Computed values

HSE06 hybrid DFT gives GeN2OSi (space group Cm, monoclinic) ((001) plane strained biaxially by +1%) a theoretical smallest direct gap of 5.427 eV.
r2SCAN meta-GGA gives CuSiAsS (space group R3m) an electron effective mass of 0.25 electron masses.
MACE-MPA-0 (machine-learned potential) gives F2FeO2Sr2 (space group I4/mmm, tetragonal) a bulk modulus of 80 GPa.
HISS gives Ga4In3P7 (space group R3m, rhombohedral) a theoretical band gap of 2.02 eV.
SevenNet-0 (machine-learned potential) predicts that In3GaTe4 (space group Cmcm) (remark: without LO-TO splitting) has a highest zone-center phonon of 191 cm⁻¹.
vdW-DF3-opt1 predicts that hcp Al (uniaxial strain ∥ [0001]: -1.6%) has a density of states within about 0.2 eV of the Fermi level of 0.410 states/eV per atom, a mean Fermi velocity of 15.23 10⁵ m/s and a uniaxial stress, positive in tension of -1.567 GPa.
MS2 predicts that NbO (space group Pm-3m, cubic) (uniaxial strain ∥ [111]: -0.5%) has a volume of 12.4 Å³ per atom. Experimentally, unstrained NbO (Pm-3m) has a volume of 12.44 Å³/atom (diffraction).
r2SCAN+D3(BJ)-ATM predicts that I2Se2Zr (space group C2/m, monoclinic) has a formation energy of -1.19 eV per atom.
AM05 gives ordered AgBr0.5Cl0.5 (space group Cmmm, orthorhombic) a theoretical smallest direct gap of 1.128 eV.
DFT (PBEsol) gives CaCd4La3Si4 (space group C2/m, monoclinic) a transverse speed of sound in a polycrystal of 2.480 km/s and an elastic Debye temperature of 285.5 K.
GW (G₀W₀@HSE06) predicts that Al2MgO6Ti (space group R3, rhombohedral) has a theoretical band gap of 6.49 eV.
SCAN gives AuLaS2 (space group R-3m, rhombohedral) a theoretical band gap of 2.49 eV.
r2SCAN meta-GGA gives H5KNa2Zn (space group Immm, orthorhombic) ((001) plane strained biaxially by -1.5%) an energy relative to the unstrained cell of 1.359 meV/atom and a mean in-plane stress, positive in tension of -1.162 GPa.
r2SCAN meta-GGA gives Ba2BrI3O8 (space group C2, monoclinic) a static dielectric constant of 7.3.
PET-MAD-S 1.6 (machine-learned potential) predicts that Rb4ClBr3 (space group Pm-3m) has a formation energy of -2.13 eV per atom.
HSEsol gives Mg3Au2Cu (space group Cmmm) a density of states within about 0.2 eV of the Fermi level of 0.252 states/eV per atom.